Calculations on SiGe (No. 8) (uniaxial [010] strain of -2.4%) with PBEsol yield an a-axis lattice constant of 20.44 angstrom, a length of lattice vector b of 3.838 angstrom, a c-axis length of 5.603 angstrom, a mass per unit volume of 3.954 g/cm^3, a mean nearest-neighbour (NN) spacing of 2.375 angstrom and a shortest Ge–neighbor distance in the first coordination shell of 2.384 angstrom.

With PBEsol, we obtain for WMo (Cmme) (at 3 GPa) an a-axis lattice constant of 3.131 angstrom, a length of lattice vector b of 4.433 angstrom, a c-axis length of 8.871 angstrom, a mass per unit volume of 15.09 g/cm^3, a mean nearest-neighbour (NN) spacing of 2.708 angstrom and a shortest W–neighbor distance in the first coordination shell of 2.714 angstrom.

With PBE, we obtain for Hg6AgAu (No. 166) an a-axis lattice constant of 4.539 angstrom, a c-axis length of 34.71 angstrom, a mass per unit volume of 12.13 g/cm^3 and a mean nearest-neighbour (NN) spacing of 2.949 angstrom.

Calculations on W2Nb2Se7Te (No. 8) (under biaxial strain of +3% in the (100) plane) with PBE+D3(BJ) yield an a-axis lattice constant of 25.92 angstrom, a length of lattice vector b of 3.484 angstrom, a c-axis length of 6.029 angstrom, a mass per unit volume of 7.741 g/cm^3, a mean nearest-neighbour (NN) spacing of 2.579 angstrom and a shortest Te–neighbor distance in the first coordination shell of 2.745 angstrom.

Calculations on Pt2GeSi (Pmc21) (+2% biaxial strain in the (001) plane) with PBE yield an a-axis lattice constant of 3.770 angstrom, a length of lattice vector b of 6.212 angstrom, a c-axis length of 5.631 angstrom, a mass per unit volume of 12.36 g/cm^3, a mean nearest-neighbour (NN) spacing of 2.458 angstrom and a shortest Pt–neighbor distance in the first coordination shell of 2.405 angstrom.

Calculations on ZnCu7 (No. 10) (under biaxial strain of +0.8% in the (001) plane) with PBE yield an a-axis lattice constant of 4.502 angstrom, a length of lattice vector b of 2.623 angstrom, a c-axis length of 8.528 angstrom, a mass per unit volume of 8.553 g/cm^3, a mean nearest-neighbour (NN) spacing of 2.572 angstrom and a shortest Cu–neighbor distance in the first coordination shell of 2.560 angstrom.

With r²SCAN, we obtain for RuRh (R-3m) an a-axis lattice constant of 2.675 angstrom, a c-axis length of 13.22 angstrom, a mass per unit volume of 12.40 g/cm^3, a mean nearest-neighbour (NN) spacing of 2.675 angstrom, a shortest Ru–neighbor distance in the first coordination shell of 2.675 angstrom and a distance from Ru to its farthest first-shell neighbor of 2.691 angstrom.

Calculations on Fe4Hf3Ge4 (No. 71) with PBE yield an a-axis lattice constant of 3.886 angstrom, a length of lattice vector b of 6.667 angstrom and a c-axis length of 12.89 angstrom.

With PBE, we obtain for Zr3Hf2O10 (No. 139) (under biaxial strain of -1% in the (001) plane) an a-axis lattice constant of 3.570 angstrom, a c-axis length of 25.59 angstrom, a mass per unit volume of 8.050 g/cm^3, a mean nearest-neighbour (NN) spacing of 2.193 angstrom, a shortest Hf–neighbor distance in the first coordination shell of 2.189 angstrom and a distance from Hf to its farthest first-shell neighbor of 2.189 angstrom.

With PBEsol, we obtain for an isolated sheet of SnZrSe4 an a-axis lattice constant of 3.712 angstrom, a length of lattice vector b of 6.671 angstrom, a mean nearest-neighbour (NN) spacing of 2.682 angstrom, a thickness between the outermost atoms of 3.197 angstrom, a shortest Zr–neighbor distance in the first coordination shell of 2.673 angstrom and a distance from Zr to its farthest first-shell neighbor of 2.711 angstrom.

Calculations on PbGeCSi (No. 160) (under 8 GPa) with PBEsol yield an a-axis lattice constant of 3.070 angstrom, a c-axis length of 24.23 angstrom, a mass per unit volume of 8.056 g/cm^3, a mean nearest-neighbour (NN) spacing of 2.145 angstrom, a shortest Si–neighbor distance in the first coordination shell of 1.833 angstrom and a distance from Si to its farthest first-shell neighbor of 1.833 angstrom.

Calculations on Nb3TiN4 (P-6m2) (-1% biaxial strain in the (0001) plane) with PBE yield an a-axis lattice constant of 2.919 angstrom, a c-axis length of 11.37 angstrom, a mass per unit volume of 7.575 g/cm^3, a mean nearest-neighbour (NN) spacing of 2.197 angstrom, a shortest Ti–neighbor distance in the first coordination shell of 2.176 angstrom and a distance from Ti to its farthest first-shell neighbor of 2.176 angstrom.

With r2SCAN+D3(BJ), we obtain for lithium formate monohydrate (LiCH3O3) (under 4 GPa) (remark: doubtful) an a-axis lattice constant of 9.710 angstrom. As measured, LiCH3O3 (Pna21) has a = 9.989, b = 6.504, c = 4.856 Å (X-ray diffraction, on the paper's own axes).

With r2SCAN+D3(BJ), we obtain for MoWSe3Te (No. 156) (under biaxial strain of -1.2% in the (0001) plane) an a-axis lattice constant of 3.316 angstrom, a c-axis length of 26.78 angstrom, a mass per unit volume of 8.390 g/cm^3, a mean nearest-neighbour (NN) spacing of 2.556 angstrom, a shortest Mo–neighbor distance in the first coordination shell of 2.520 angstrom and a distance from Mo to its farthest first-shell neighbor of 2.693 angstrom.

Calculations on Cr3PO7 (No. 160) with PBE+U yield an a-axis lattice constant of 8.081 angstrom and a c-axis length of 7.044 angstrom.

With PBEsol, we obtain for In2Sc3N5 (No. 166) (under biaxial strain of +1.2% in the (0001) plane) an a-axis lattice constant of 3.273 angstrom, a c-axis length of 38.65 angstrom, a mass per unit volume of 6.038 g/cm^3, a mean nearest-neighbour (NN) spacing of 2.269 angstrom, a shortest N–neighbor distance in the first coordination shell of 2.249 angstrom and a distance from N to its farthest first-shell neighbor of 2.328 angstrom.